Simulation summary

| Compound | Symmetry | Case | Theory | Cell volume per atom [Å3/atom] | measured |
|---|---|---|---|---|---|
| monoclinic In<sub>2</sub>SnO<sub>4</sub> | C2/c, no. 15 | - | r2SCAN+rVV10 | 15.1 | - |
| monoclinic ordered ZnSb<sub>0.5</sub>As<sub>1.5</sub> | P2<sub>1</sub>/c, no. 14 | no spin | r2SCAN+rVV10 | 24.8 | - |
| hexagonal RbCeHgO<sub>3</sub> | P-62m, no. 189 | - | r2SCAN | 19.3 | - |
| rhombohedral TiTaN<sub>3</sub> | R3c, no. 161 | - | r2SCAN | 11.0 | - |
| α-ZrNI | Pmmn, no. 59 | - | r2SCAN+rVV10 | 24.3 | - |
| orthorhombic Pt<sub>2</sub>O<sub>2</sub>(SeO<sub>3</sub>) | Ibam, no. 72 | - | r2SCAN+rVV10 | 13.4 | - |
| monoclinic Nb<sub>2</sub>Te<sub>5</sub> | P2<sub>1</sub>/m, no. 11 | - | r2SCAN+rVV10 | 27.8 | - |
| CuCr3Se5 | Pna21 | - | r2SCAN | 19.9 | - |
| TaRhCu | Cmcm | - | r2SCAN | 14.9 | - |
| monoclinic CuTe<sub>2</sub>Cl | P2<sub>1</sub>/c, no. 14 | - | r2SCAN | 28.7 | volume 27.39 Å³/atom (diffraction) |
| LaF | P-3m1 | - | r2SCAN | 23.5 | - |
| MnZrNbN2 | P4/nmm | - | r2SCAN | 12.0 | - |
| rhombohedral KNa<sub>4</sub>PI<sub>2</sub> | R-3m, no. 166 | - | r2SCAN | 34.4 | - |
| rhombohedral PbSnS<sub>2</sub> | R-3m, no. 166 | - | r2SCAN+rVV10 | 25.2 | - |
| hexagonal RbLiGe<sub>2</sub>Te<sub>3</sub> | P6<sub>3</sub>/m, no. 176 | no spin | r2SCAN+rVV10 | 34.0 | - |
| CuSe2 | R-3m | no spin | r2SCAN+rVV10 | 20.4 | CuSe2 (Pnnm): volume 19.43 Å³/atom (diffraction) |
| orthorhombic Ca<sub>2</sub>TiF<sub>6</sub> | Immm, no. 71 | - | r2SCAN+U | 12.7 | - |
| BaGa3SbO5 | P21 | - | r2SCAN | 16.2 | - |
| InBS3 | R32 | - | r2SCAN+rVV10 | 20.5 | - |
| Mo3Te5 | Pm | - | r2SCAN+rVV10 | 25.7 | - |
| orthorhombic GeRu<sub>2</sub>O<sub>5</sub> | Pmn2<sub>1</sub>, no. 31 | - | r2SCAN | 10.2 | - |
| monoclinic V₃AlBi | P2₁/m, no. 11 | - | r2SCAN+rVV10 | 18.6 | - |
| tetragonal Mn<sub>2</sub>VO(PO<sub>4</sub>)<sub>2</sub> | I4cm, no. 108 | - | r2SCAN+U+rVV10 | 13.5 | - |
| monoclinic LaBiSnS<sub>5</sub> | P2/m, no. 10 | - | r2SCAN+rVV10 | 22.2 | - |
| triclinic AlSbO<sub>3</sub>S | P-1, no. 2 | - | r2SCAN+rVV10 | 16.8 | - |
| cubic Ti<sub>3</sub>CrO | Pm-3m, no. 221 | - | r2SCAN | 13.9 | - |
| tetragonal W<sub>3</sub>Pb | P4/mmm, no. 123 | - | r2SCAN | 19.6 | - |
| monoclinic YSbSe<sub>4</sub> | P2<sub>1</sub>/c, no. 14 | - | r2SCAN+rVV10 | 24.1 | - |
| tetragonal BaIr<sub>5</sub>B<sub>3</sub> | P4/nbm, no. 125 | - | r2SCAN | 15.8 | - |
| orthorhombic LaCu<sub>2</sub>Au<sub>4</sub> | Pnma, no. 62 | - | r2SCAN | 18.4 | - |
| rhombohedral RaBiO<sub>3</sub> | R-3, no. 148 | - | r2SCAN | 17.1 | - |
| orthorhombic TaOsIr | Ama2, no. 40 | - | r2SCAN | 15.3 | - |